First-principles data

MgSi₅ (space group P31m, #157) / DFT (r2SCAN) / energy above competing phases 54 meV/atom / states at Fermi level 0.02 per eV per atom
FeMoF6 (space group P2/m) / r²SCAN+U / shear modulus 27 GPa / Young's modulus 64 GPa
infinite-layer CaCuO₂ / hybrid DFT (HSE06) / calculated least direct gap 3.08 eV
WTc₄(121) (space group I4/m, #87) / DFT (r2SCAN) / work function 4.86 eV
W2Fe6C (space group Pmmm) / r²SCAN with spin-orbit coupling in second variation / orbital moment of the most magnetic atom in r2SCAN 0.055 μB
Ca₆Pd₅RhF₂₄ (space group Fmmm, #69) / hybrid DFT (HSE06) / formation energy -2.75 eV/atom
zirconium oxycarbonate (space group P2₁/m, #11) / r²SCAN+rVV10 / density 3.87 g/cm³ / energy above competing phases 55 meV/atom / cohesive energy 6.72 eV/atom
Ca₃Sn (space group Pm3̄m, #221) / DFT-PBEsol / volume 30.2 Å³/atom
Ta₂ReSi(110) (space group P4₂/n, #86) / DFT (r2SCAN) / work function 4.11 eV
Nb2MnCoSi2 (space group Pmc21) / DFT (r2SCAN) / shear modulus 117 GPa / Young's modulus 293 GPa
Ba₂Al₂Te₅ (space group Aea2, #41) / DFT (r2SCAN) / density 4.67 g/cm³ / energy above competing phases 59 meV/atom / cohesive energy 3.77 eV/atom
boron nitride (space group P6₃/mmc, #194) / HSE06+D3 / formation energy -1.34 eV/atom; vs observed: formation enthalpy = -254.4 kJ/mol (hexagonal, 298 K)
YOsO4 (space group P21/c) / hybrid DFT (HSE06) / formation energy -2.17 eV/atom
Sc₄B₃Bi (space group Pcca, #54) / DFT (r2SCAN) / volume 16.2 Å³/atom
C₃H (space group R3̄m, #166) / r²SCAN+rVV10 / shear modulus 105 GPa / Young's modulus 249 GPa
CaSi₂Sb (space group P2₁, #4) / DFT (r2SCAN) / density 3.47 g/cm³ / energy above competing phases 64 meV/atom / cohesive energy 3.98 eV/atom / states at Fermi level 0.11 per eV per atom
AgAuO·H₂O (space group P1, #1), without spin polarization / r²SCAN+rVV10 / density 8.78 g/cm³ / cohesive energy 3.47 eV/atom / states at Fermi level 0.065 per eV per atom
Ti₁₈Ga₂₂N₉ (space group C2/m, #12), without spin polarization / DFT (r2SCAN) / density 6.25 g/cm³ / cohesive energy 4.82 eV/atom / states at Fermi level 0.396 per eV per atom
Li₄ZnTi₈V₄N₁₇ (space group I4/m, #87), double counting: fixed, bands: r2scan, kelvin: 600 / r²SCAN+DMFT at 600 K with a fixed double counting, paramagnetic / paramagnet's gap by DMFT 0.0 eV / mass enhancement by DMFT 1.25 / electronic heat capacity coefficient γ by DMFT, per formula unit 20.4 mJ/(mol K²) / paramagnet's largest lasting local moment along one axis by DMFT 0.23 μB / largest instantaneous local moment along one axis by DMFT 1.67 μB
Ni₂Pd₄Te (space group P4/mmm, #123) / DFT (r2SCAN) (remark: the magnetic order is undecided) / largest atomic moment 1.30 μB / magnetisation 0.23 T / size of the spin polarisation at Fermi level 28 %
tellurium(IV) fluoride (space group P2₁2₁2₁, #19) / r²SCAN+rVV10 / volume 14.2 Å³/atom; vs observed: volume = 16.07 Å³/atom (diffraction)
Ag4RuO5 (space group P4/mbm) / hybrid DFT (HSE06) / volume 13.8 Å³/atom
AgCd₂FeTe₄ (space group I4̄2m, #121) / r²SCAN+rVV10 / volume 31.9 Å³/atom
nickel(II) tellurite (space group R3̄, #148) / r²SCAN+U / volume 15.2 Å³/atom
SrY₂SnTe₂ (space group P3̄m1, #164) / DFT (r2SCAN) / shear modulus 31 GPa / Young's modulus 76 GPa
Fe₂RhPd (space group I4/mmm, #139), double counting: fixed, bands: r2scan, kelvin: 600 / r²SCAN+DMFT at 600 K with a fixed double counting, paramagnetic / paramagnet's gap by DMFT 0.0 eV / paramagnet's largest lasting local moment along one axis by DMFT 2.79 μB / largest instantaneous local moment along one axis by DMFT 2.95 μB
Sn₂GeO₆ (space group Pbcn, #60) / r²SCAN+rVV10 / formation energy -1.91 eV/atom
BePN₂ (space group C2/m, #12) / DFT (r2SCAN) / net magnetic moment 0.00 μB/atom
TlInO₄H₂ (space group R3̄m, #166) / r²SCAN+rVV10 / density 7.10 g/cm³ / energy above competing phases 72 meV/atom / cohesive energy 3.85 eV/atom
ordered Ga₀.₇₅Al₀.₂₅N (space group Pmn2₁, #31) / G0W0 with the Wannier-Mott model (from r²SCAN) (remark: with the binding by the Wannier-Mott model) / calculated optical gap by G0W0 and the Bethe-Salpeter equation 4.11 eV / energy of the lowest direct exciton by G0W0 and the Bethe-Salpeter equation 4.11 eV; vs observed: Ga0.75Al0.25N (alloy, amorphous): optical gap = 4.1 eV (film, from transmission cutoff near 300 nm, UV-visible transmission)
AgCu2AsO4 (space group P-421c) / r²SCAN+rVV10 / density 6.08 g/cm³ / energy above competing phases 97 meV/atom / cohesive energy 4.05 eV/atom
ScIr5PtSnB (space group Imm2) / DFT (r2SCAN) / density 16.84 g/cm³ / cohesive energy 6.58 eV/atom / states at Fermi level 0.422 per eV per atom